At the HSE06@PBE level, brownmillerite-type In$_2$Sr$_2$O$_5$ (-0.8% uniaxial strain along [100]) shows a calculated band gap of 2.32 eV.
When NiLa2O4 (P42/ncm) at ambient pressure is measured, the ordered moment is 1.7 μB (for Ni, roughly). At the LDA+U level, HTT NiLa$_2$O$_4$ (at 2 GPa) shows a N(E) within ~0.2 eV of E$_F$ of 0.522 states/eV per atom, a spin polarization near the Fermi level of -61.03 % and a highest spin moment of any atom of 0.888 μ_B.
According to PBEsol, Co4GeSi3 (space group R3) has a lowest optical-branch frequency at the BZ center (negative for an imaginary mode) of 183.5 cm^-1.
According to PBE, orthorhombic CrCo$_2$CGe (space group Cmcm) has a lattice parameter a of 2.853 Å, a cell length b of 9.693 Å and a unit-cell parameter c of 7.852 Å.